Calculated properties

1. defect chalcopyrite HgIn2Te4: r²SCAN+rVV10 lowest optical phonon frequency at Γ 37 1/cm, highest vibrational frequency 184 1/cm
2. LiScF4 [I41/a]: r2SCAN (remark: without LO-TO splitting) highest phonon wavenumber at q = 0 (without LO–TO splitting) 527 1/cm
3. SnTa2Se4 [R-3m]: r²SCAN+rVV10 formation enthalpy -0.80 eV/atom
4. BaZnSbF [P4/nmm]: r²SCAN+rVV10 average volume per atom 23.7 Å3/atom; vs observed: volume = 24.08 Å³/atom (293 K, diffraction)